Calculated properties

## ZnHg₂CdS₄ [Cm, monoclinic], applied [010]–[100] shear of +3%
GLLB-SC results
calculated band gap E_g: 1.1 eV

## zinc-blende SiGe [F-43m]
revPBE results
calculated band gap E_g: 0.7 eV
measured: Si0.5Ge0.5 (alloy, amorphous): optical gap = 1.43 eV (film, hydrogenated a-Si,Ge:H, about 50 at.% Ge, magnetron sputtered, Tauc plot)

## C₃Si [P-4m2, tetragonal]
GW (G0W0 from PBE) results
calculated band gap E_g: 2.1 eV

## V₄HfC₃ [P6₃/mmc, hexagonal], at 2.5 gigapascals
DFT (PBEsol) results
calculated band gap E_g: 0.0 eV

## SnC₅ [P3m1, trigonal]
DFT (r2SCAN) results
calculated band gap E_g: 0.0 eV

## AlGaS₃ [Cm, monoclinic]
HSE06@PBE results
calculated band gap E_g: 2.2 eV

## cubic double perovskite ReCrSr₂O₆, (111) biaxial strain, ε = -1.2%
DFT (PBEsol) results
remark: doubtful
calculated band gap E_g: 0.0 eV
measured: ReCrSr2O6 (Fm-3m): band gap = 0.21 eV (film, optical absorption and electrical transport)

## TiZrSn₂O₆ [P4mm, tetragonal]
DFT (PBEsol) results
calculated band gap E_g: 1.5 eV

## Y₆AlC₂Pb [P4/mmm, tetragonal], (001) biaxial strain, ε = -2%
DFT-LDA results
calculated band gap E_g: 0.0 eV

## Ti₃HfSi₄ [Pm, monoclinic], (001) plane strained biaxially by +2.4%, remaining dimensions unchanged
DFT (PBE) results
calculated band gap E_g: 0.0 eV

## zinc-blende GaSb [F-43m], +1% biaxial strain in the (001) plane
WC results
calculated band gap E_g: 0.0 eV
measured: unstrained GaSb (F-43m): band gap = 0.68 eV (300 K)

## zircon-type ScPO₄, under uniaxial strain of +0.75% in the [110] direction
hybrid DFT (HSE06) results
calculated band gap E_g: 6.8 eV
measured: unstrained ScPO4 (I41/amd): optical gap = 7.5 eV (powder, exciton peak in VUV luminescence excitation spectrum)

## GeC₃O₈ [C2, monoclinic]
hybrid DFT (HSE06) results
calculated band gap E_g: 6.3 eV

## rock-salt CsCl [Fm-3m], -1% uniaxial strain along [110]
hybrid DFT (HSE06) results
calculated band gap E_g: 6.3 eV
measured: unstrained CsCl (Pm-3m): band gap = 8.3 eV

## tetragonal WMgSr₂O₆, under uniaxial strain of +1% in the [001] direction
HSE06@PBE results
calculated band gap E_g: 4.9 eV
measured: unstrained WMgSr2O6 (I4/m): optical gap = 3.6 eV (at room temperature, from the onset of optical absorption)

## TaNaSO₂ [P4/mmm, tetragonal], (110) biaxial strain, ε = +1%
GW (G0W0 from PBE) results
calculated band gap E_g: 2.4 eV

## Al₅Ga₃Sr₂ [P2, monoclinic], at 4 gigapascals
PBE+D3(BJ) results
calculated band gap E_g: 0.0 eV

## 10H-ZnS [P63mc], started as P63mc
revTPSS results
calculated band gap E_g: 2.3 eV
measured: ZnS (zincblende, F-43m): band gap = 3.66 eV (300 K)

## Cd₂B₂O₅ [P-1, triclinic], (010) biaxial strain, ε = +1%
DFT (PBE) results
calculated band gap E_g: 2.4 eV

## Zn₂AuCr [P4/mmm, tetragonal]
r²SCAN+rVV10 results
remark: not the ground state
calculated band gap E_g: 0.0 eV

## CoIn₂Na₃O₆ [C2/m, monoclinic]
DFT (r2SCAN) results
calculated band gap E_g: 2.1 eV

## stishovite (SiO2) [P42/mnm]
hybrid DFT (HSE06) results
calculated band gap E_g: 7.1 eV
measured: optical gap = 8.75 eV (single crystal, 290 K, optical absorption threshold)

## Mn2PCl [P4mm]
DFT-LDA results
calculated band gap E_g: 0.0 eV

## HfVS4 [Pc]
AM05+U results
calculated band gap E_g: 0.0 eV